ReV2S6 [Cm], -1.5% uniaxial strain parallel to [010] | r2SCAN+rVV10 | density of states within about 0.2 eV of the Fermi energy 0.410 states/eV per atom | ΔE vs. the undeformed cell 2.558 meV per atom | stress along the uniaxial loading direction (positive for tension) -3.195 GPa
Cd3PbS4 [Pm] | PET-OMat-S (machine-learned potential) | formation energy per atom -0.6 eV per atom
Ni5Cu5Co2 [C2/m], -0.75% (001) biaxial strain | PET-OMat-S (machine-learned potential) | ΔE vs. the undeformed cell 0.809 meV per atom | mean in-plane stress (negative in compression) -1.573 GPa
TiCr2Ag2Se6 [P-31m] | rMS-RPBEl | magnetic moment per atom 0.5 μ_B/atom
SnZn2Fe3 [P-3m1] | DFT-PBEsol | formation energy per atom 0.2 eV per atom
bcc Cr, +1% (001) biaxial strain | PET-MAD-S 1.6 (machine-learned potential) | V/N 12 A^3/atom [experimental value: unstrained Cr (Im-3m): volume 11.99 Å³/atom (diffraction)]
AlAgGeO4 [I-4], I-4 atomic arrangement with 33% mixed pairs | MACE-MPA-0 (machine-learned potential) | V/N 15 A^3/atom
PtReS2Se2 [Cm], fixed TaPtS2Se2 cell | rev-vdW-DF2 | density of states within about 0.2 eV of the Fermi energy 0.664 states/eV per atom
In4AuNi2 [R-3m] | PBEsol+DMFT | largest screened d-shell local moment in the paramagnetic phase 0.039 Bohr magnetons | maximum instantaneous local moment of a d shell 0.949 Bohr magnetons | ratio of the quasiparticle effective mass to the band mass 1.141
ordered Sn0.5Si0.375Ge0.125 [P3m1] | DFT-PBEsol (remark: doubtful: the gap is so narrow that the bands may be crossed or inverted) | calculated E_gap 0.1 eV
C28H26Ge2 [P-1] | TASK (remark: doubtful) | hole conductivity effective mass (directional harmonic mean) 5.103 m0
SeO3 [P-421c], pressure: 2 GPa | evGW0@r2SCAN | calculated E_gap 5.7 eV